First-principles data

BeZrN₂ [I4̄2d]; r2SCAN meta-GGA; calculated E_g 1.40 eV
RbAgH3 [I4/mmm]; DD-r²SCANH with spin-orbit coupling; calculated E_g 1.67 eV
BiCdO₃ [R3]; HSE06 hybrid DFT; calculated E_g 1.78 eV
RhSCl [P-3m1]; vdW-DF-cx; calculated E_g 0.42 eV
ordered Cs₂Te₁.₅S₁.₅ [P1]; DD-RSH-CAM with spin-orbit coupling; calculated E_g 2.28 eV
TeS₂O₈ [C2/c]; HSE06 hybrid DFT; calculated E_g 5.13 eV
PbHfSiO₅ [P1̄]; HSE06 hybrid DFT; calculated E_g 5.00 eV
InGa₂N₃ [Cc]; DD-r²SCANH with spin-orbit coupling; calculated E_g 2.24 eV
antiperovskite Sc₃AlC; r2SCAN meta-GGA; calculated E_g 0.00 eV
CuAlGeSiAs₄ [I4̄]; HSE06 hybrid DFT; calculated E_g 1.29 eV
Rh7Ag2In8 [I4/mmm]; r2SCAN meta-GGA; calculated E_g 0.00 eV
Mg₂Si₂C₂O₃ [P3̄m1]; r2SCAN meta-GGA; calculated E_g 2.45 eV
Mg2Cu6Si3 [Ibam]; r2SCAN meta-GGA; calculated E_g 0.00 eV
ordered Mg₀.₂Cd₀.₈Se [I4̄]; HSE06 hybrid DFT; calculated E_g 1.94 eV
NaMo₃Re₃Te₆Se₂ [R3]; HSE06 hybrid DFT; calculated E_g 1.43 eV
BaCaCd₂Sn₂P₄ [R3m]; r²SCANh; calculated E_g 0.55 eV
theta-tantalum nitride [P6̄m2]; r2SCAN meta-GGA; calculated E_g 0.00 eV [experimental value: TaN (ε, hexagonal, P-62m): band gap = 0 eV (a metal, no gap)]
Zn₂AuAlTe₄ [I4̄2m]; HSE06 hybrid DFT; calculated E_g 1.67 eV
CdTe₂ [P4̄2₁m]; r²SCAN+rVV10; calculated E_g 1.07 eV [experimental value: CdTe2 (Pa-3): band gap = 1.08 eV (film, indirect gap)]
HgVO₃ [P1̄]; DD-r²SCANH with spin-orbit coupling; calculated E_g 3.46 eV
Ca₇Si₃O [Cmcm]; HSE06 hybrid DFT; calculated E_g 0.22 eV
AgSi2BP4 [I-42m]; HSE06+D3; calculated E_g 1.48 eV
antimony pentasulfide [P2₁/c]; HSE06 hybrid DFT; calculated E_g 1.78 eV
MgAl₂SiN₄ [I4̄2m]; r²SCANh; calculated E_g 4.52 eV
Ag₂PdO₃ [C2/m]; HSE06 hybrid DFT; calculated E_g 1.17 eV
cesium lead fluoride [Amm2]; HSE06 hybrid DFT; calculated E_g 4.38 eV
CuPN₂ [I4̄2d]; HSE06 hybrid DFT; calculated E_g 3.27 eV
Zn₃Al₂As₄ [Amm2]; HSE06 hybrid DFT; calculated E_g 0.00 eV
eulytine (bismuth orthosilicate); r2SCAN meta-GGA; calculated E_g 4.57 eV [experimental value: optical gap = 4.35 eV (single crystal, transmission cut-off wavelength)]
Sc₂SiSe [I4₁/amd]; HSE06 hybrid DFT; calculated E_g 0.00 eV
Pd₅CuBe₃ [I4mm]; r2SCAN meta-GGA; calculated E_g 0.00 eV
Mg₂Zr₂(TeO₆)(BO₃)₂ [C2]; r2SCAN meta-GGA; calculated E_g 4.00 eV